Simulation summary

Calculations on BaCd₅ (P6/mmm) with r2SCAN yield a r2SCAN electron-phonon resistivity at 300 K in the lowest-resistivity direction of 18.46 μΩ·cm, a resistivity anisotropy ρ_max/ρ_min (r2SCAN) of 1.64, an electrical resistivity due to phonon scattering at 77 K, calculated with Ziman's formula and the r2SCAN functional of 5.71 μΩ·cm, a phonon-limited (1/ρ)(dρ/dT) at T = 300 K from r2SCAN of 0.339 % per K, a τ_Drude (300 K, r2SCAN) of 7.7 fs and a plasma energy ħω_p (r2SCAN) of 5.04 eV.
With r2SCAN, we obtain for MgPd₅Si (P4/mmm) a r2SCAN electron-phonon resistivity at 300 K in the lowest-resistivity direction of 6.56 μΩ·cm.
Calculations on Zr₂Be₂SiB (Pmmn) with r2SCAN yield a r2SCAN electron-phonon resistivity at 300 K in the lowest-resistivity direction of 11.81 μΩ·cm, a resistivity anisotropy ρ_max/ρ_min (r2SCAN) of 1.29, an electrical resistivity due to phonon scattering at 77 K, calculated with Ziman's formula and the r2SCAN functional of 1.10 μΩ·cm, a phonon-limited TCR at 300 K of 0.444 % per K, a τ_Drude (300 K, r2SCAN) of 16.9 fs and a plasma energy ħω_p (r2SCAN) of 4.60 eV.
With r2SCAN, we obtain for KCo₂P₂ (I4/mmm) a r2SCAN electron-phonon resistivity at 300 K in the lowest-resistivity direction of 12.13 μΩ·cm, a resistivity anisotropy ρ_max/ρ_min (r2SCAN) of 18.52, a phonon contribution to the electrical resistivity at 77 K (Ziman formula) of 1.79 μΩ·cm, a phonon-limited (1/ρ)(dρ/dT) at T = 300 K from r2SCAN of 0.40 % per K, a τ_Drude (300 K, r2SCAN) of 25.0 fs and a plasma energy ħω_p (r2SCAN) of 3.32 eV.
Calculations on LiPdF₂ (R3̄m) with r2SCAN yield a r2SCAN electron-phonon resistivity at 300 K in the lowest-resistivity direction of 6.14 μΩ·cm, a resistivity anisotropy ρ_max/ρ_min (r2SCAN) of 78.14, an electrical resistivity due to phonon scattering at 77 K, calculated with Ziman's formula and the r2SCAN functional of 1.38 μΩ·cm, a phonon-limited (1/ρ)(dρ/dT) at T = 300 K from r2SCAN of 0.389 % per K, a τ_Drude (300 K, r2SCAN) of 38.8 fs and a plasma energy ħω_p (r2SCAN) of 3.71 eV.
Calculations on delta-YH₂ (Fm3̄m) with r2SCAN yield a r2SCAN electron-phonon resistivity at 300 K in the lowest-resistivity direction of 15.97 μΩ·cm, a resistivity anisotropy ρ_max/ρ_min (r2SCAN) of 1, an electrical resistivity due to phonon scattering at 77 K, calculated with Ziman's formula and the r2SCAN functional of 2.08 μΩ·cm, a phonon-limited (1/ρ)(dρ/dT) at T = 300 K from r2SCAN of 0.415 % per K, a Drude relaxation time at 300 K of 13.6 fs and a plasma energy ħω_p (r2SCAN) of 4.75 eV. As measured, YH2 (Fm-3m) has a plasma energy of 4.45 eV (film, ellipsometry).
Calculations on MgPd₂Cd₂ (I4/mmm) with r2SCAN yield a r2SCAN electron-phonon resistivity at 300 K in the lowest-resistivity direction of 7.34 μΩ·cm, a resistivity anisotropy ρ_max/ρ_min (r2SCAN) of 1.12, an electrical resistivity due to phonon scattering at 77 K, calculated with Ziman's formula and the r2SCAN functional of 1.61 μΩ·cm, a phonon-limited (1/ρ)(dρ/dT) at T = 300 K from r2SCAN of 0.35 % per K, a Drude relaxation time at 300 K of 12.3 fs and a plasma energy ħω_p (r2SCAN) of 7.22 eV.
Calculations on LiCu₂P₂ (I4/mmm) with r2SCAN yield a r2SCAN electron-phonon resistivity at 300 K in the lowest-resistivity direction of 8.52 μΩ·cm, a resistivity anisotropy ρ_max/ρ_min (r2SCAN) of 1.3, a phonon contribution to the electrical resistivity at 77 K (Ziman formula) of 1.37 μΩ·cm, a phonon-limited (1/ρ)(dρ/dT) at T = 300 K from r2SCAN of 0.384 % per K, a τ_Drude (300 K, r2SCAN) of 20.3 fs and a plasma energy ħω_p (r2SCAN) of 4.90 eV.
Calculations on CsNa₂ (Imma) with r2SCAN yield a r2SCAN electron-phonon resistivity at 300 K in the lowest-resistivity direction of 35.37 μΩ·cm, a resistivity anisotropy ρ_max/ρ_min (r2SCAN) of 1.22, an electrical resistivity due to phonon scattering at 77 K, calculated with Ziman's formula and the r2SCAN functional of 8.83 μΩ·cm, a phonon-limited (1/ρ)(dρ/dT) at T = 300 K from r2SCAN of 0.339 % per K, a τ_Drude (300 K, r2SCAN) of 17.6 fs and a plasma energy ħω_p (r2SCAN) of 2.69 eV.
With r2SCAN, we obtain for LaCoSiH (P4/nmm) a r2SCAN electron-phonon resistivity at 300 K in the lowest-resistivity direction of 34.31 μΩ·cm, a resistivity anisotropy ρ_max/ρ_min (r2SCAN) of 1.4, an electrical resistivity due to phonon scattering at 77 K, calculated with Ziman's formula and the r2SCAN functional of 5.35 μΩ·cm, a phonon-limited TCR at 300 K of 0.40 % per K, a τ_Drude (300 K, r2SCAN) of 11.7 fs and a plasma energy ħω_p (r2SCAN) of 3.32 eV.
Calculations on LaPtSi₃ (I4mm) with r2SCAN yield a r2SCAN electron-phonon resistivity at 300 K in the lowest-resistivity direction of 17.42 μΩ·cm, a resistivity anisotropy ρ_max/ρ_min (r2SCAN) of 2.63, an electrical resistivity due to phonon scattering at 77 K, calculated with Ziman's formula and the r2SCAN functional of 2.80 μΩ·cm, a phonon-limited (1/ρ)(dρ/dT) at T = 300 K from r2SCAN of 0.386 % per K, a τ_Drude (300 K, r2SCAN) of 10.8 fs and a plasma energy ħω_p (r2SCAN) of 4.54 eV.
Calculations on Th₂GeAs (R3̄m) with r2SCAN yield a r2SCAN electron-phonon resistivity at 300 K in the lowest-resistivity direction of 18.83 μΩ·cm, a resistivity anisotropy ρ_max/ρ_min (r2SCAN) of 1.1, an electrical resistivity due to phonon scattering at 77 K, calculated with Ziman's formula and the r2SCAN functional of 3.49 μΩ·cm, a phonon-limited (1/ρ)(dρ/dT) at T = 300 K from r2SCAN of 0.354 % per K, a τ_Drude (300 K, r2SCAN) of 14.4 fs and a plasma energy ħω_p (r2SCAN) of 4.11 eV.
Calculations on Ta₅As₄ (I4/m) with r2SCAN yield a r2SCAN electron-phonon resistivity at 300 K in the lowest-resistivity direction of 29.04 μΩ·cm, a resistivity anisotropy ρ_max/ρ_min (r2SCAN) of 2.41, an electrical resistivity due to phonon scattering at 77 K, calculated with Ziman's formula and the r2SCAN functional of 7.32 μΩ·cm, a phonon-limited (1/ρ)(dρ/dT) at T = 300 K from r2SCAN of 0.363 % per K, a τ_Drude (300 K, r2SCAN) of 15.0 fs and a plasma energy ħω_p (r2SCAN) of 2.62 eV.
With r2SCAN, we obtain for Zr₂CAs (P6₃/mmc) a r2SCAN electron-phonon resistivity at 300 K in the lowest-resistivity direction of 30.95 μΩ·cm.
Calculations on CaNiZnSi₂ (I4̄m2) with r2SCAN yield a r2SCAN electron-phonon resistivity at 300 K in the lowest-resistivity direction of 10.56 μΩ·cm, a resistivity anisotropy ρ_max/ρ_min (r2SCAN) of 1.19, an electrical resistivity due to phonon scattering at 77 K, calculated with Ziman's formula and the r2SCAN functional of 1.51 μΩ·cm, a phonon-limited (1/ρ)(dρ/dT) at T = 300 K from r2SCAN of 0.39 % per K, a Drude relaxation time at 300 K of 17.2 fs and a plasma energy ħω_p (r2SCAN) of 4.91 eV.
Calculations on RbReO₃ (Pm3̄m) with r2SCAN yield a r2SCAN electron-phonon resistivity at 300 K in the lowest-resistivity direction of 7.44 μΩ·cm, a resistivity anisotropy ρ_max/ρ_min (r2SCAN) of 1, an electrical resistivity due to phonon scattering at 77 K, calculated with Ziman's formula and the r2SCAN functional of 0.49 μΩ·cm, a phonon-limited (1/ρ)(dρ/dT) at T = 300 K from r2SCAN of 0.51 % per K, a τ_Drude (300 K, r2SCAN) of 19.1 fs and a plasma energy ħω_p (r2SCAN) of 5.87 eV.